First-principles data

At the r2SCAN+rVV10 level, AuSbO in No. 74 shows a net magnetization of 0.0 μB per atom.
According to r2SCAN, AlTi4C3 in No. 194 has a bulk modulus K of 183 GPa.
Experiment gives NiS (R3m) a volume of 13.96 Å³/atom (diffraction). At the r2SCAN level, millerite (NiS) in No. 160 shows an atomic volume of 14 A^3/atom.
At the r2SCAN level, Ga6Se in No. 2 shows a calculated VBM–CBM gap of 0.0 eV.
According to r2SCAN+rVV10, NbTaAg2Te5 in No. 1 has a net magnetization of 0.0 μB per atom.
At the r2SCAN level, Mn3V3C in No. 227 shows an atomic volume of 12 A^3/atom.
According to r2SCAN+U, Mn2KF6 in No. 225 has a theoretical density of 3.37 g/cm3, an energy above the convex hull of competing phases of 20 meV per atom and a N(E_F) of 0.15 per eV per atom.
At the r2SCAN+rVV10 level, the (01-12) surface of YZn2AlSe5 in R3m shows a surface energy of 0.5 J m⁻².
According to r2SCAN+rVV10, Bi2TeSe5 in I4/mmm has a theoretical density of 6.51 g/cm3, an energy above the convex hull of competing phases of 304 meV per atom, an atomization energy per atom of 2.61 eV atom⁻¹ and a N(E_F) of 0.50 per eV per atom.
At the r2SCAN level, CuPd4Ni3 in No. 166 shows a net magnetization of 0.4 μB per atom.
According to r2SCAN, TaCo4Ge4 in C2/m has an enthalpy of formation of 0.1 eV atom⁻¹.
In the lab, GeO2 (amorphous) shows a formation enthalpy of -129.08 kcal/mol. According to HSE06, GeO2 in No. 12 has an enthalpy of formation of -1.7 eV atom⁻¹.
According to r2SCAN+rVV10, Bi3Co in No. 147 (remark: the magnetic order is undecided) has a highest magnetic moment on any atom of 1.86 Bohr magnetons, a spontaneous magnetization of 0.17 T, a Fermi-level spin polarization magnitude of 27 % and an energy gain of the FM state over the most stable alternative spin configuration of 0.0 meV per magnetic atom.
According to r2SCAN+U, the V7Mg3Si5O20 (001) surface in No. 12 has an E_vac − E_VBM of 4.1 eV.
According to r2SCAN, ScGa3N4 in Pmc21 has a calculated VBM–CBM gap of 2.6 eV.
In experiments on CrNdO3 (Pnma), the optical gap is 3.1 eV (at room temperature, from a Tauc plot of absorption, on a polycrystal). At the r2SCANh level, CrNdO3 in No. 62 (remark: 4f levels left out) shows a r2SCANh band gap of 3.87 eV and a difference between the direct and fundamental band gaps (r2SCANh) of 0.05 eV.
When B2O3 (phase not stated) is measured, the formation enthalpy is -1263.6 kJ/mol, or -2.6193 eV/atom (298 K). According to r2SCAN0, β-B2O3 in No. 36 has an enthalpy of formation of -2.6 eV atom⁻¹.
According to HSE06, Cu2SiO4 in No. 132 has an average altermagnetic spin splitting (HSE06) of 0.028 eV.
According to r2SCAN, TiInO in No. 5 has a net magnetization of 0.0 μB per atom.
At the PBEsol level, CoTaAs2 in No. 62 shows a calculated VBM–CBM gap of 0.0 eV.
According to r2SCAN+rVV10, Cr2ScAs2 in No. 62 has an atomic volume of 18 A^3/atom.
At the r2SCAN+rVV10 level, IrMoO5 in P-1 (remark: the magnetic order is undecided) shows a highest magnetic moment on any atom of 0.13 Bohr magnetons, a spontaneous magnetization of 0.00 T, a Fermi-level spin polarization magnitude of 9 % and an energy gain of the FM state over the most stable alternative spin configuration of 1 meV per magnetic atom.
At the the RPA on the bulk modulus (on r2SCAN's orbitals) level, AuTh4As3 in No. 166 shows a random phase approximation (RPA) bulk modulus B of 110 GPa.
According to r2SCAN+rVV10, La4AsO2 in Cmcm (remark: the magnetic order is undecided) has a highest magnetic moment on any atom of 0.07 Bohr magnetons, a spontaneous magnetization of 0.05 T and a Fermi-level spin polarization magnitude of 11 %.